Simulation summary

Formula  Symmetry  Case  lab value  Functional  Result
cubic MoZn6  Fm-3m  -  -  r2SCAN  E_form 0.0 eV per atom
monoclinic lanthanum magnesium titanate  P2_1/c  -  -  Boltzmann equation in r²SCAN+U  proportion of κ_lat due to intermode phonon tunnelling at 300 K (Boltzmann transport, r²SCAN+U) 12.05 %; ratio of maximum to minimum directional lattice thermal conductivity at 300 K from the Boltzmann transport equation with r2SCAN+U 1.25; smallest principal value of the lattice thermal conductivity tensor at 300 K from the Boltzmann transport equation with r²SCAN+U 3.94 W m⁻¹ K⁻¹; average phonon linewidth-to-frequency ratio at 300 K from the Boltzmann transport equation with r2SCAN+U 2.90 %; orientation-averaged phonon thermal conductivity at T = 300 K from r²SCAN+U Boltzmann transport calculations 4.39 W m⁻¹ K⁻¹
tetragonal Lu2WO6  P4_2/mnm  temperature: 300, mass of: W, mass: 127.6  -  Boltzmann equation in r²SCAN, with W's mass set to 127.6  average lattice thermal conductivity at 300 K (BTE, r2SCAN) with the atomic mass of one element changed 10.50 W m⁻¹ K⁻¹; largest principal value of the r2SCAN BTE lattice thermal conductivity tensor at 300 K with the mass of one element artificially altered 11.08 W m⁻¹ K⁻¹; lattice thermal conductivity along the least conductive direction at 300 K (BTE, r2SCAN, one element's atomic mass modified) 10.20 W m⁻¹ K⁻¹; lattice thermal conductivity anisotropy κ_max/κ_min at 300 K with one element's mass changed (BTE, r2SCAN) 1.09; mean phonon thermal conductivity of the isotopically pure crystal at 300 K from the Boltzmann transport equation in r2SCAN, with the mass of one element altered 10.55 W m⁻¹ K⁻¹; mean phonon Γ/ω at 300 K (r2SCAN BTE, atomic mass of one species altered) 1.99 %
monoclinic Nb3Rh7  C2/m  -  -  r2SCAN  calculated band gap Eg 0.0 eV
tetragonal TiV3C4  I4/mmm  -  -  r2SCAN  theoretical density 5.62 g/cm3; energy above the lowest-energy combination of other phases 62 meV/atom; E_coh per atom 6.78 eV per atom; density of states at the Fermi level 0.50 per eV per atom
tetragonal Fe3Co2  I4/mmm  -  -  phonons alone in PBEsol, with the spins held in order, at 300 K  electron mean free path due to electron-phonon scattering at 300 K 61.8 nm; ρph(300 K) 2.44 uOhm cm
tetragonal Na2HgO2  I4/mmm  -  -  r²SCAN+rVV10  magnetic moment per atom 0.0 Bohr magnetons per atom
Cu5Zn8  I-43m  -  volume = 13.46 Å³/atom (diffraction)  r2SCAN  atomic volume 13 A^3/atom
tetragonal Li2BeSiS4  I-4  (100) face  -  r2SCAN  ionization potential (IP) 6.6 eV
tetragonal Cd4ZnTe5  I-4  temperature: 300  -  Boltzmann equation in r²SCAN  orientationally averaged κ_lat at 300 K from r2SCAN 4.51 W m⁻¹ K⁻¹; smallest eigenvalue of the κL tensor at 300 K (r2SCAN-BTE) 4.22 W m⁻¹ K⁻¹; κL,max/κL,min at 300 K (r2SCAN, BTE) 1.10; average phonon broadening relative to mode frequency at 300 K from the BTE with the r2SCAN functional 1.96 %; fractional contribution of intermode tunnelling to κph at T = 300 K from the phonon Boltzmann equation in r2SCAN 2.54 %
NaCl-type PaAs  -  -  -  r2SCAN  spectral bandwidth of optical hyperbolicity 0.00 eV; C* (CIE L*C*h) 17; lightness L* 59.4; CIELAB red–green component 4; b* value -16; smallest principal value of ħω_p 2.61 eV
rhombohedral NaYSe2  R-3m  -  -  r2SCAN  atomic volume 26 A^3/atom
cubic Sc2IrIn  Fm-3m  (110) face  -  r2SCAN  WF 3.8 eV
cubic calcium scandate  Fd-3m  -  -  Boltzmann equation in the hybrid HSE06  off-diagonal fraction κOD/κL at 300 K from phonon Boltzmann transport at the HSE06 level 5.42 %; anisotropy factor κ_lat(max)/κ_lat(min) at T = 300 K from the BTE with the HSE06 hybrid functional 1.00; smallest eigenvalue of the HSE06 κl tensor at 300 K 14.18 W m⁻¹ K⁻¹; HSE06-BTE average phonon linewidth normalized by frequency at 300 K 1.71 %; average lattice thermal conductivity at 300 K from the Boltzmann transport equation (HSE06) 14.18 W m⁻¹ K⁻¹
monoclinic sodium silicide  C2/c  -  volume = 24.23 Å³/atom (293 K, diffraction)  r²SCAN+rVV10  atomic volume 23 A^3/atom
MgCu2Ga3  P4/mmm  -  -  r2SCAN  theoretical density 6.18 g/cm3; energy above the lowest-energy combination of other phases 152 meV/atom; E_coh per atom 3.02 eV per atom; density of states at the Fermi level 0.30 per eV per atom